Computed values

crystal & space group & functional & result & experimental value \\
\hline
Ge1 Hf1 Si1 & Cmcm & r2SCAN & DOS at the Fermi level 0.23 per eV per atom & - \\
C9H9NO4 & P-1 & r2SCAN+rVV10 & electron DOS mass mde 20 m₀; conduction band effective density of states Nc at 300 K 2.2e+21 per cm³; energy separation to the next conduction band 0.01 eV; effective mass of a hole (m*h) 3.8 m₀; DOS effective mass m*_DOS (holes) 6.2 m₀; effective density of states in the valence band at 300 K 3.9e+20 per cm³ & - \\
C2 Ga2 Mo1 Ta3 & P3m1 & r2SCAN & CIELAB lightness 73; a* coordinate in CIELAB color space 1; CIELAB yellow-blue coordinate b* -1; chroma C* 2 & - \\
Bi1 Gd1 Pd1 & F-43m & r2SCAN+rVV10 & calculated energy gap 0.2 eV & band gap 0.08 eV (polycrystal, Arrhenius slope of high-temperature resistivity) \\
Ba2 C6 Mg1 N6 O6 & R-3 & r2SCAN & stiffness matrix element C11 197 GPa; stiffness matrix element C12 46.0 GPa; stiffness matrix element C13 35.6 GPa; stiffness matrix element C33 79.2 GPa; stiffness matrix element C44 14.5 GPa; stiffness matrix element C14 -8.5 GPa & - \\
Nb1 Ni9 Y2 & P4/mmm & r2SCAN & minimum Nb–Ni interatomic distance 2.54 Å; shortest Ni–Ni bond length 2.54 Å; minimum Y–Ni interatomic distance 2.65 Å & - \\
Gd3 I1 O8 & Cmcm & HSE06 & calculated minimum direct energy gap 4.08 eV; calculated fundamental gap including spin–orbit effects 4.08 eV & - \\
Sc1 Sr1 Te4 Y1 & P2/m & r2SCAN+rVV10 & ⟨V_Bader⟩(Sr) 20.4 Å^3; ⟨V_Bader⟩(Y) 16.2 Å^3; ⟨V_Bader⟩(Sc) 12.0 Å^3; ⟨V_Bader⟩(Te) 47.5 Å^3 & - \\
Cu1 Ni1 Pt4 & P4/mmm & r2SCAN & formation energy from the elements -0.1 eV per atom & - \\
Cs2 O3 Te1 & P321 & r2SCAN+rVV10 shifted to the HSE06 gap & absorption threshold for vertical transitions at α = 1 μm⁻¹ 4.86 eV; calculated E_onset − Eg 0.17 eV; absorption threshold for vertical transitions at α = 10 μm⁻¹ 4.90 eV; α_dir(589 nm) 0.00 per μm; ideal PCE at 0.5 μm absorber thickness (direct transitions only) 0.0 % & - \\
Cu3 Pm1 S3 & R-3 & r2SCAN & CBM effective mass 0.72 m₀ & - \\
Lu1 Ru2 Si2 & I4/mmm & r2SCAN & mean interband ε″ (800–2500 nm) 24 & - \\
Ag2 Br4 K1 Rb1 & I222 & r2SCAN+rVV10 & CBM effective mass 0.92 m₀ & - \\
Ag2 Bi1 I6 Na1 & R3 & r2SCAN+rVV10 & calculated minimum direct band gap with spin-orbit coupling 1.28 eV & - \\
Ag4 Mg1 Y1 & C2/m & r2SCAN & shortest Ag–Ag bond length 2.87 Å; minimum Mg–Ag interatomic distance 2.87 Å; minimum Y–Ag interatomic distance 3.02 Å & - \\
Cu4 Hf1 Zn5 & P4/mmm & r2SCAN & CIELAB lightness 84; a* coordinate in CIELAB color space 9; CIELAB yellow-blue coordinate b* 22; chroma C* 24 & - \\
Fe1 Ir1 Np1 U1 & F-43m & r2SCAN & unscreened plasma energy of the conduction electrons 1.81 eV; position of the lowest plasmon resonance 15.16 eV; absorptance averaged over the solar spectrum in the opaque limit 37 %; luminous transmittance of a 10 nm thick film 10 %; mean interband ε″ (800–2500 nm) 51 & - \\
Ta6 V7 & R-3m & r2SCAN & ⟨V_Bader⟩(Ta) 18.3 Å^3; ⟨V_Bader⟩(V) 13.2 Å^3 & - \\
La4PdAl12 & Im-3m & r2SCAN & volume-normalized absorption cross section of a small nanosphere in water (400–700 nm) 12 μm²/μm³; volume-normalized absorption cross section of a small nanosphere in water (700–1350 nm) 4.2 μm²/μm³ & - \\
Ca1 Sc2 & P4/nmm & r2SCAN & reflectivity at 450 nm 42 %; reflectivity at 550 nm 59 %; reflectivity at 633 nm 62 %; reflectivity at 650 nm 62 % & - \\
Cu1 Sc1 Se3 Tl1 & P21/m & r2SCAN+rVV10 & ε1 at 633 nm 7.2; absorptive part ε2 of the complex permittivity for 633 nm light 1.9 & - \\
Cs1 Se3 Tm1 Zn1 & Cmcm & r2SCAN+rVV10 & avg. Bader charge (Cs) 0.81 e; avg. Bader charge (Tm) 1.91 e; avg. Bader charge (Zn) 0.73 e; avg. Bader charge (Se) -1.15 e & - \\
Ce1 Cu2 P2 Rb1 & P-3m1 & r2SCAN & DOS at the Fermi level 0.28 per eV per atom & - \\
F6 K1 Mg1 Rh1 & Imma & r2SCAN & electron effective mass me* along the b direction 1.1 m₀; electron effective mass along a 41 m₀ & - \\